Calculated properties

## rutile vanadium dioxide (space group P42/mnm)
DFT (r2SCAN) results
formation energy: -2.62 eV/atom
lab value: formation enthalpy -713 kJ/mol (tetragonal)

## Ba2Ag2WTe5 (space group P1)
DFT (r2SCAN) results
formation energy: -0.87 eV/atom

## TaNbO4 (space group P21)
DFT (r2SCAN) results
bulk modulus: 242 GPa

## BiPt3O4 (space group Pm-3n)
DFT (r2SCAN) results
shear modulus: 18.7 GPa
Young's modulus: 54.3 GPa

## K2CoO3 (space group Cmme)
DFT (r2SCAN) results
formation energy: -1.47 eV/atom

## RhIr2S5 (space group P-1)
r2SCAN+rVV10 results
calculated band gap: 0.00 eV

## Ti2(CN2)3(11-20) surface (space group R-3c)
DFT (r2SCAN) results
surface energy: 0.53 J/m2

## Cs2MnS2 (space group Ibam)
hybrid DFT (HSE06) results
largest atomic moment: 4.28 μB
magnetisation: 0.00 T
lead of parallel spins over the best other order: -102 meV per magnetic atom

## SrLaMo (space group P4/nmm)
DFT (r2SCAN) results
volume: 37.0 Å³/atom

## rhombohedral barium cyanamide
r2SCAN+rVV10 results
bulk modulus: 41 GPa
lab value: BaCN2 (tetragonal, I4/mcm): bulk modulus 69 GPa (powder, 300 K, high-pressure synchrotron X-ray diffraction in diamond anvil cell)

## Ba3Fe2ZrTi2Ge2N6 (space group P4/nmm)
DFT (PBEsol) results
bulk modulus: 129 GPa

## C28H2O10N28S4 (space group C2/m)
HSE06+D3 results
volume: 12.9 Å³/atom

## Mo3C2 (space group R-3c)
DFT (r2SCAN) results
density: 8.86 g/cm³
energy above competing phases: 75 meV/atom
cohesive energy: 6.49 eV/atom
states at Fermi level: 0.75 per eV per atom

## Re4OsC (space group R-3m)
DFT (r2SCAN) results
calculated band gap: 0.00 eV

## Li3Mg3AlP4 (space group F-43m)
r2SCANh results
calculated least direct gap: 2.45 eV
density: 1.95 g/cm³
energy above competing phases: 20 meV/atom

## Fe6CoRhPt (space group P-3m1)
DFT (r2SCAN) results
largest atomic moment: 3.21 μB
magnetisation: 2.18 T
size of the spin polarisation at Fermi level: 43 %
lead of parallel spins over the best other order: 60 meV per magnetic atom